DFT results

ordered Cs$_{0.25}$K$_{0.75}$Cl (Pm-3m) by GGA-PBEsol -> theoretical density 2.397 g/cc, average nearest-neighbor distance 3.238 Å, lattice constant a 6.476 Å, K–neighbour distance averaged over the 6 closest atoms 3.238 Å, Cs–neighbour distance averaged over the 6 closest atoms 3.238 Å
hcp Y (P63/mmc) by GGA-PBEsol -> theoretical density 4.707 g/cc, average nearest-neighbor distance 3.484 Å, lattice constant a 3.598 Å, c lattice constant 5.594 Å, average of the 12 shortest interatomic distances from the Y site 3.541 Å [experimental value: density = 4.478 g/cm³ (hcp, 298 K), a = 3.647 Å]
zincblende BN, +1.5% biaxial strain parallel to (001) by GGA-PBEsol -> theoretical density 3.432 g/cc, average nearest-neighbor distance 1.574 Å, shortest B–X distance (X in the first shell) 1.574 Å, distance from boron to the furthest atom in its first coordination sphere 1.574 Å, out-of-plane strain normal to (001) -0.695 % [experimental value: unstrained BN (cubic (β), F-43m): density = 3480 kg/m³]
yttrium phosphide YP (Fm-3m) by GGA-PBEsol -> theoretical density 4.526 g/cc, average nearest-neighbor distance 2.802 Å, lattice constant a 5.603 Å, average of the 6 shortest interatomic distances from the P site 2.802 Å [experimental value: density = 4.32 g/cm³ (X-ray), a = 5.661 Å (NaCl type)]
PtCoNiAl$_{3}$ intermetallic (P4mm) by GGA-PBEsol -> theoretical density 8.768 g/cc, average nearest-neighbor distance 2.496 Å, lattice constant a 2.839 Å, c lattice constant 9.252 Å, average of the 8 shortest interatomic distances from the Pt site 2.665 Å
rhombohedral LaGaO3 (R-3c) by GGA-PBEsol -> theoretical density 7.282 g/cc, average nearest-neighbor distance 2.060 Å, lattice constant a 5.526 Å, c lattice constant 13.28 Å, average of the 6 shortest interatomic distances from the Ga site 1.975 Å [experimental value: a = 5.543, c = 13.437 Å (trigonal); LaGaO3 (perovskite, Pnma): density = 7.208 g/cm³ (from unit-cell volume)]
beta-LiAl (Fd-3m), +1% biaxial strain in the (001) plane by GGA-PBEsol -> theoretical density 1.772 g/cc, average nearest-neighbor distance 2.744 Å, shortest Al–X distance (X in the first shell) 2.744 Å, distance from aluminum to the furthest atom in its first coordination sphere 2.744 Å, out-of-plane strain normal to (001) -1.207 % [experimental value: unstrained LiAl (δ, cubic, Fd-3m): density = 1.725 g/cm³]
CuAl intermetallic (R-3m) by GGA-PBEsol -> theoretical density 5.557 g/cc, average nearest-neighbor distance 2.528 Å, lattice constant a 2.756 Å, c lattice constant 24.66 Å, average of the 12 shortest interatomic distances from the Cu site 2.642 Å [experimental value: CuAl (η, C2/m): density = 5.31 g/cm³]